Computed values

We ran DFT (PBEsol) on PdNi3Ge4 (Pm) (-2% uniaxial strain along [100]) and found that its lattice parameter along the a axis is 5.317 Å, its length of lattice vector b is 3.515 Å, its lattice constant c is 5.893 Å, its crystal density is 8.641 g/cm³, its average nearest-neighbor distance is 2.358 Å and its distance from germanium to the closest atom in its first coordination shell is 2.295 Å.
We ran DFT (r2SCAN) on zeta phase FeZn$_{13}$ ((001) in-plane biaxial strain of +1%) and found that its lattice parameter along the a axis is 10.72 Å, its length of lattice vector b is 7.529 Å, its lattice constant c is 4.978 Å, its crystal density is 7.630 g/cm³, its average nearest-neighbor distance is 2.533 Å and its distance from iron to the closest atom in its first coordination shell is 2.489 Å. As measured, FeZn13 (C2/m) has a = 13.408, b = 7.605, c = 5.074 Å (X-ray diffraction, on the paper's own axes). As measured, unstrained FeZn13 (monoclinic, C2/m) has a density of 7.18 g/cm³.
We ran DFT (PBE) on the copper vanadium arsenide Cu$_{7}$VAs$_{4}$ (C2/c) and found that its lattice parameter along the a axis is 12.76 Å, its length of lattice vector b is 5.784 Å, its lattice constant c is 11.45 Å and its lattice angle β of the conventional cell is 116.7 degrees.
When hcp rhenium (P6$_{3}$/mmc) (under uniaxial strain of +1.6% in the [1-100] direction) is calculated with DFT (PBE), the lattice parameter along the a axis is 2.802 Å, the lattice constant c is 4.464 Å, the crystal density is 20.59 g/cm³, the average nearest-neighbor distance is 2.751 Å, the distance from rhenium to the closest atom in its first coordination shell is 2.751 Å and the distance from rhenium to the furthest atom in its first coordination sphere is 2.802 Å. Measurements on unstrained Re (hcp, P63/mmc) find a density of 21 g/cm³ (293 K). Measurements on unstrained Re (hexagonal, P63/mmc) find a = 2.761, c = 4.458 Å.